Computed values

Within EAM (force field), PdAg2 (space group Pnma) is found to have an average volume per atom of 16.5 Å³/atom.
Within SevenNet-l3i5 (machine-learned potential), V5MoRu2C2N2 (space group C2) is found to have an average volume per atom of 11.2 Å³/atom.
HgBr2 (space group P-3m1) was studied in HSE06+D3, where its average volume per atom equals 30.7 Å³/atom. When HgBr2 (Cmc21) is measured, the volume is 32.73 Å³/atom (diffraction).
Within BEEF-vdW, ordered BaMg0.5Cd0.5 (space group P4/mmm) is found to have an average volume per atom of 40.3 Å³/atom.
Within DFT-PBEsol, Na4SeS3 (space group P3m1) is found to have an average volume per atom of 22.3 Å³/atom.
Within r²SCAN+SOC, Pd2AgSn (space group Fm-3m) is found to have an average volume per atom of 16.7 Å³/atom.
Within DFT-r2SCAN, Ag2PdO2 (space group C2/m) is found to have an average volume per atom of 13.5 Å³/atom. Experiment gives Ag2PdO2 (Immm) a volume of 13.56 Å³/atom (diffraction).
ZrSe5 (space group Cmcm) was studied in HSE06+D3(BJ), where its average volume per atom equals 24.6 Å³/atom.